Simulation summary

ordered Zr$_{0.5}$Ti$_{0.5}$N [#123], (100)-plane biaxial strain: +2.25%, cell clamped out of plane | PBE | average DOS within approximately ±0.2 eV of the Fermi level 0.458 states/eV per atom | mean magnitude of the group velocity on the Fermi surface 6.737 10⁵ m/s | E$_{strain}$ 19.81 meV atom⁻¹ | average in-plane stress (tensile positive) 12.44 GPa
ordered Sn$_{0.5}$Ge$_{0.5}$ [#194] | rev-vdW-DF2 (remark: doubtful: it relaxed to a cell whose proportions differ from the given one's by over 8%) | average DOS within approximately ±0.2 eV of the Fermi level 0.587 states/eV per atom | mean magnitude of the group velocity on the Fermi surface 9.763 10⁵ m/s | shear modulus (VRH average) 14.25 GPa | isotropic Young's modulus in the Voigt–Reuss–Hill (VRH) scheme 38.99 GPa | total energy per atom referenced to the wurtzite (B4) structure 117.3 meV atom⁻¹ | Poisson's ratio ν$_H$ in the Hill approximation 0.368
B2 MgAu [#221] | LDA | average DOS within approximately ±0.2 eV of the Fermi level 0.264 states/eV per atom | mean magnitude of the group velocity on the Fermi surface 13.14 10⁵ m/s
Mn2AlB2 MAB phase [Cmmm] | r2SCAN | average DOS within approximately ±0.2 eV of the Fermi level 0.327 states/eV per atom | spin polarization around the Fermi energy 65.30 % | maximum spin magnetic moment on a single atom 0.547 μB; vs lab value: ordered moment = 0.71 μB (for Mn, 1.6 K, neutron powder diffraction)
L21 Co$_2$FeAl | PBE | average DOS within approximately ±0.2 eV of the Fermi level 0.239 states/eV per atom | mean magnitude of the group velocity on the Fermi surface 6.750 10⁵ m/s | spin polarization around the Fermi energy 71.61 % | maximum spin magnetic moment on a single atom 2.772 μB; vs lab value: CoFe0.5Al0.5 (Pm-3m): ordered moment = 2.68 μB (film, 10 nm, for Fe, 300 K, XMCD sum rules)
intermetallic FeCoPtNi [#47], +0.8% isotropic strain within the (010) plane | PBEsol | average DOS within approximately ±0.2 eV of the Fermi level 0.733 states/eV per atom | mean magnitude of the group velocity on the Fermi surface 3.621 10⁵ m/s | spin polarization around the Fermi energy -41.41 % | maximum spin magnetic moment on a single atom 2.853 μB | E$_{strain}$ 1.275 meV atom⁻¹ | average in-plane stress (tensile positive) 2.150 GPa
ordered PtS$_{0.5}$SeTe$_{0.5}$ [#156] | rev-vdW-DF2 | average DOS within approximately ±0.2 eV of the Fermi level 0.613 states/eV per atom
intermetallic LiCu$_6$Cd [#123] | PBE | average DOS within approximately ±0.2 eV of the Fermi level 0.314 states/eV per atom
ruthenium silicide (RuSi$_2$) [#225], fixed NiSi$_2$ cell | LDA | average DOS within approximately ±0.2 eV of the Fermi level 0.608 states/eV per atom | mean magnitude of the group velocity on the Fermi surface 6.355 10⁵ m/s
La2MnSiO6 [P4/mmm] | PBE | average DOS within approximately ±0.2 eV of the Fermi level 0.213 states/eV per atom | spin polarization around the Fermi energy -67.64 % | maximum spin magnetic moment on a single atom 2.637 μB
Co2PBr [P-6m2] | PBEsol (remark: doubtful) | average DOS within approximately ±0.2 eV of the Fermi level 0.509 states/eV per atom
Cs2AuPBr6 [P4/mmm], on the lattice of Cs2AuPI6 | PBEsol (remark: doubtful: the k-mesh, or the interpolation on it, may be too coarse) | average DOS within approximately ±0.2 eV of the Fermi level 0.184 states/eV per atom